Crystal & Space group & Theory & Remark & Result & measured \\
\hline
trigonal Ag1 Ga1 O1 S1 & P3m1, trigonal & r2SCAN meta-GGA & doubtful & average v$_{F}$ 2.556 10⁵ m/s & - \\
trigonal ordered InTe$_{0.25}$Se$_{0.25}$S$_{0.5}$ & P3m1, trigonal & PBE+D3(BJ) & - & frequency of the lowest Γ-point optical mode (negative values denote imaginary frequencies) 19.79 1/cm & - \\
BP & P63/mmc & rev-vdW-DF2 & - & average volume per atom 16.0 Å3/atom & BP (F-43m): volume 11.77 Å³/atom (diffraction) \\
trigonal Cu1 Li1 O2 & P3m1, trigonal & LDA (VWN) & - & density of electronic states g(E) within roughly 0.2 eV on either side of the Fermi level 1.090 states/eV per atom; average v$_{F}$ 1.273 10⁵ m/s & - \\